Simulation summary

potassium silver fluoride KAgF₆ [R3̄m], (112̄0) surface plane, 11.5 Å film / DFT (r2SCAN) / calculated smallest direct gap: 1.713 eV
Zr2Ta2WC5 [Cm], Ti substituting for Zr (site 2 of 2), 1 in 6 / DFT (r2SCAN) / density of states within about 0.4 eV of the Fermi energy: 0.289 states/eV per atom
Cs4IrS3O [P1] / HSEsol (remark: not the ground state) / maximum local spin moment: 1.201 Bohr magnetons
cadmium tin oxide CdSnO₃ [R3̄c] / DD-r2SCANH / calculated band gap: 3.15 eV; vs experiment: CdSnO3 (Pnma): band gap = 3.0 eV (powder)
alpha-ZrNCl / DFT (LDA) / calculated band gap: 1.78 eV; vs experiment: ZrNCl (R-3m): band gap = 2.5 eV
TiIr8 [I4/mmm], (110) surface, 17.2 Å film / DFT (LDA) / vacuum work function: 5.04 eV
YScInAl [P4mm], neutral Sc vacancy, 32-atom cell / DFT (r2SCAN) / mean radial displacement of the defect's first coordination shell (positive outward): -0.186 Å / max. displacement of host atoms: 0.212 Å
NbAu2 [I4/mmm], (001) surface, 6.0 Å film / DFT-PBEsol (remark: doubtful) / density of states within about 0.2 eV of the Fermi energy: 1.136 states/eV per atom
indium aluminum boride InAl₂B [C2/m] / hybrid DFT (HSE06) / calculated band gap: 0.00 eV
Ba₄P₂S [I4₁/amd], selenium incorporated on the phosphorus sublattice, 1 in 8 / MS-B86bl / calculated width of the largest electronic gap close to E_F: 1.372 eV / calculated energy of the lowest unoccupied state relative to the highest occupied state: 0.000 eV
Ti4Fe3Ni [Pmmm] / DFT (r2SCAN) / lattice parameter along the a axis: 2.949 Å / b lattice parameter: 4.178 Å / cell parameter along the c axis: 8.332 Å
Ca3WN3 [P63/m], C substituting for N, 1 in 12 / hybrid DFT (HSE06) / density of states within about 0.4 eV of the Fermi energy: 0.196 states/eV per atom